According to vdW-DF-cx, cubic Li2NiIn in No. 216 (remark: without LO-TO splitting) has a highest zone-center phonon frequency of 435 cm-1. At the TM level, TlSe-type In0.5Ga0.5Te in No. 140 (+2% strain applied along the [100] axis) shows a volume of 29 Å³/atom. According to DFT (r2SCAN), Sn4STe3 in R3m (on the lattice of Ge4STe3) has a shear modulus (Hill average) of 25.61 GPa, a Young's modulus (Hill average) of 69.06 GPa, an elastic constant C11 of 110.9 GPa, an elastic constant C12 of 42.01 GPa, an elastic constant C13 of 73.28 GPa and an elastic constant C33 of 83.35 GPa. According to r2SCAN+D3(BJ), monoclinic GaAl6NSb6 in No. 8 (remark: doubtful: it includes the strain energy of another functional's geometry) has a formation energy of -0.2 eV/atom. According to DD-PBE0, C4H5NO4Se in P-1 (+1.6% uniaxial strain along [010]) has a theoretical smallest direct gap of 5.628 eV. Experimentally, NbCo2Al (Fm-3m) has an ordered moment of 0.67 μB (for Co). According to vdW-DF2, Heusler NbCo2Al in No. 225 has a density of states within about 0.2 eV of the Fermi level of 0.294 states/eV per atom, a mean Fermi velocity of 3.538 10⁵ m/s, a spin polarisation near the Fermi level of 89.02 % and a largest spin moment on one atom of 1.019 μB. According to DD-r2SCANH, orthorhombic CrFCl2 in No. 71 (under biaxial strain of +1% in the (001) plane) has a net magnetic moment of 0.8 μB/atom. According to DFT (PBEsol), monoclinic C8H5NiS5 in No. 4 (external pressure of 1.5 GPa) has a largest spin moment on one atom of 0.359 μB. At the DFT (PBEsol) level, monoclinic Zr2PtNiSi4 in No. 6 shows a formation energy of -0.6 eV/atom. According to hybrid DFT (HSE06), tetragonal neptunium tetrabromide in No. 141 (under biaxial strain of +0.75% in the (100) plane) has a net magnetic moment of 0.6 μB/atom. At the DFT (PBEsol) level, Ru2PtNiAl4 in P4mm shows a volume of 13 Å³/atom. According to DFT (LDA), tetragonal AuLi4 in No. 87 has an elastic constant C33 of 58.99 GPa, an elastic constant C44 of 26.92 GPa, a Poisson's ratio (Hill average) of 0.315, a longitudinal speed of sound in a polycrystal of 3.477 km/s, a transverse speed of sound in a polycrystal of 1.806 km/s and an elastic Debye temperature of 246.9 K. At the DFT (PBEsol) level, tetragonal Fe2WCSn in No. 123 (under biaxial strain of -2% in the (001) plane) shows a net magnetic moment of 0.6 μB/atom. According to GW (G0W0@HSE06), orthorhombic AsNS2Cl6 in No. 71 has a theoretical smallest direct gap of 3.902 eV. In experiments on ZrO2 (monoclinic, P21/c) at ambient pressure, the smallest direct gap is 5.3 eV (electron energy loss spectroscopy). According to HSE06@PBE, orthorhombic zirconia in No. 62 (external pressure of 1.5 GPa) has a theoretical smallest direct gap of 6.230 eV. At the DFT (r2SCAN) level, monoclinic TiAu6Sn in No. 12 shows a formation energy of -0.2 eV/atom. At the DFT (r2SCAN) level, hexagonal FeGa2Al6 in No. 189 (parallel magnetic moments) shows a net magnetic moment of 0.1 μB/atom. At the SevenNet-0 (machine-learned potential) level, orthorhombic Cu2HgPbS2Se2 in No. 42 shows a volume of 25 Å³/atom. At the DFT (LDA) level, trigonal Mg3Zn3SeTe5 in No. 156 shows a volume of 29 Å³/atom. According to r2SCAN+rVV10, Ta2MnS2Se4 in P3m1 (remark: doubtful: the cells may be in different spin or electronic states, so their differences needn't come from the stated change) has a volume of 22 Å³/atom. At the BEEF-vdW level, TaNiB in Cmcm (at 8 GPa) shows a density of states within about 0.2 eV of the Fermi level of 0.345 states/eV per atom. According to DFT (r2SCAN), trigonal In5GaSb5As in No. 156 (under biaxial strain of +1.5% in the (0001) plane) has a volume of 34 Å³/atom. In the lab, CdS (phase not stated) shows an electron mass of 0.2 m_e (isotropic). At the DFT (PBEsol) level, rhombohedral cadmium sulfide in No. 160 shows a mean electron effective mass of 0.12 m_e. According to DFT (r2SCAN), triclinic Hf3ScGe4Sb4 in No. 2 has a formation energy of -0.5 eV/atom.